magnesium zinc oxide (MgZnO<sub>2</sub>) (P4/mmm), under an applied pressure of 10 GPa
functional: r²SCAN
average volume per atom: 9 Å^3/atom

MgCdZn3Te5 (R3m)
functional: PET-OMat-S+D3(BJ) (machine-learned potential)
bulk modulus B<sub>0</sub>: 43 GPa

Ca<sub>2</sub>CuAuZn<sub>4</sub>Sn<sub>2</sub> (Amm2)
functional: HISS+SOC
electronic density of states near the Fermi level (within about 0.4 eV): 0.333 states/eV per atom
mixing energy relative to CaAuZn<sub>2</sub>Sn and CaCuZn<sub>2</sub>Sn in the I4mm structure: -3.163 meV atom⁻¹

magnesium zinc sulfide (Mg<sub>3</sub>Zn<sub>2</sub>S<sub>5</sub>) (R3m)
functional: HSE
calculated E<sub>g</sub>: 3.7 eV

Zn2SnSiAs4 (I-42m), +1.6% biaxial strain in the (001) plane, other dimensions held
functional: r²SCAN
E(ε) − E(0): 5.670 meV atom⁻¹
half-trace of the in-plane stress tensor (compression negative): 2.355 GPa

Si3C (P-3m1), +3% uniaxial strain along [11-20]
functional: CHGNet 0.3.0 (machine-learned potential)
remark: doubtful: it relaxed to a cell whose proportions differ from the given one's by over 8%; without LO-TO splitting
highest phonon wavenumber at q = 0 (without LO–TO splitting): 694 cm^-1

molybdenum indium gallium oxide (Mo<sub>2</sub>InGaO<sub>8</sub>) (Imm2)
functional: GGA-PBEsol
heat of formation: -1.8 eV per atom

cobalt boride (CoB) (Pnma), (001)-plane biaxial strain: +1.6%
functional: MACE-MPA-0 (machine-learned potential)
E(ε) − E(0): 5.726 meV atom⁻¹
half-trace of the in-plane stress tensor (compression negative): 7.253 GPa

sodium mercury indium bromide (NaHgInBr<sub>6</sub>) (P312)
functional: r²SCAN
static relative permittivity: 10

rutile SnO<sub>2</sub>
functional: r²SCAN
lowest optical phonon frequency at Γ (imaginary shown as negative): 119.1 cm^-1
average lattice thermal conductivity at 300 K: 44.68 W/m·K
κ<sub>L</sub> perpendicular to c at 300 K: 37.71 W/m·K
κ<sub>ph</sub> ∥ c at 300 K: 58.61 W/m·K
κ<sub>l</sub>,avg (300 K, no isotope scattering): 47.26 W/m·K
experimental value: thermal conductivity 30.3 W/(m K) (ceramic, 311 K, 98% SnO2, bulk density 6.62 g/cm3), thermal conductivity 55 W/(m K) (rutile, in the basal plane), thermal conductivity 98 W/(m K) (along c, 300 K)

gallium antimonide (GaSb), under an applied pressure of 2 GPa
functional: PET-OMAD-S (machine-learned potential)
remark: without LO-TO splitting
highest phonon wavenumber at q = 0 (without LO–TO splitting): 225 cm^-1
experimental value: GaSb (zinc blende, F-43m) at ambient pressure: highest zone-centre phonon 225.6 cm⁻¹ (Raman scattering)

magnesium zinc indium oxide (MgZn<sub>2</sub>In<sub>2</sub>O<sub>6</sub>) (R3m), (11-20)-plane biaxial strain: -1%
functional: GGA-PBEsol
remark: without LO-TO splitting
highest phonon wavenumber at q = 0 (without LO–TO splitting): 697 cm^-1